Simulation summary

- tin germanide (SnGe7) in #156: GGA-PBEsol cell parameter a 4.087 Å, c lattice constant 13.39 Å, density 5.375 g/cm3, ⟨d_NN⟩ 2.476 Å, shortest Ge–neighbor distance in the first coordination shell 2.440 Å, longest Ge–X distance (X = first-shell neighbor) 2.651 Å
- zinc-blende gallium nitride, +0.75% [111] uniaxial strain: GGA-PBE volume 11.8 Å3/atom [measured: unstrained GaN (P63mc): volume 11.52 Å³/atom (diffraction)]
- magnesium fluoride (MgF2) in #136, in the MnF2 lattice: GGA-PBEsol bulk modulus K 41 GPa [measured: unstrained MgF2 (rutile, P42/mnm): bulk modulus 99.57 GPa (polycrystal, 298 K, isothermal, ultrasonic pulse)]
- BBe2CsF2O3 in #155: HSE06@PBE computed band gap 7.65 eV [measured: optical gap 8.23 eV (UV absorption edge)]